DFT results

| formula | symmetry | case | experimental value | theory | result |
|---|---|---|---|---|---|
| RuIn3 | P42/mnm | - | - | r2SCAN | V/N 22 Å^3/atom |
| orthorhombic In2PdLa | Cmcm, no. 63 | - | - | r2SCAN | volumetric mass density 8.26 g/cc; ΔE vs. competing phases -2 meV atom⁻¹; cohesion energy 3.98 eV per atom; DOS at the Fermi level 0.77 per eV per atom |
| tetragonal FeBaO3 | I4/mcm, no. 140 | - | FeBaO3 (cubic perovskite, Pm-3m): saturation moment per atom = 0.7 μB (powder, in a saturating field, magnetisation) | r2SCAN+U | magnetic moment per atom 0.8 μB/atom |
| Zr2CN | P4/mmm | no spin | - | r2SCAN | E_form -1.5 eV per atom |
| PaOs4B4 | P42/n | - | - | PBEsol | DOS asymmetry about the Fermi level (excess of states just below over just above) -50 %; smaller of the densities of states just below and just above the Fermi level 0.29 per eV per atom |
| MnPdO4 | I41md | - | - | r2SCAN | magnetic moment per atom 0.0 μB/atom |
| trigonal Au3FeCl6 | P312, no. 149 | - | - | r2SCAN+U+rVV10 | V/N 23 Å^3/atom |
| rhombohedral TiCr2BeO6 | R3, no. 146 | - | - | r2SCAN+U | volumetric mass density 4.47 g/cc |
| hexagonal ZrMgSe2 | P63/mmc, no. 194 | - | - | r2SCAN | V/N 20 Å^3/atom |
| monoclinic CsFe2O4H | P21, no. 4 | - | - | PBE | E_form -1.4 eV per atom |
| Sb2O3 | Pnma | - | - | PBE | magnetic moment per atom 0.0 μB/atom |
| cubic NaGeP | P213, no. 198 | - | - | r2SCAN | volumetric mass density 3.26 g/cc; ΔE vs. competing phases 165 meV atom⁻¹; cohesion energy 2.98 eV per atom |
| orthorhombic Ta4HfFeO13 | Amm2, no. 38 | - | - | PBE | magnetic moment per atom 0.0 μB/atom |
| monoclinic OsMn2NiO6 | P21/c, no. 14 | - | - | r2SCAN+U | E_form -1.5 eV per atom |
| cubic double perovskite WMnSr2O6 | - | - | WMnSr2O6 (P21/c): ordered moment = 4.54 μB (for Mn, 2.4 K, neutron powder diffraction) | r2SCAN+U | maximum on-site magnetic moment 4.15 μ_B; net magnetization 0.00 T; E(lowest non-FM order) − E(FM) -13 meV per magnetic atom |
| monoclinic Mn2BrCl3 | P21, no. 4 | - | - | r2SCAN+U | E_form -1.5 eV per atom |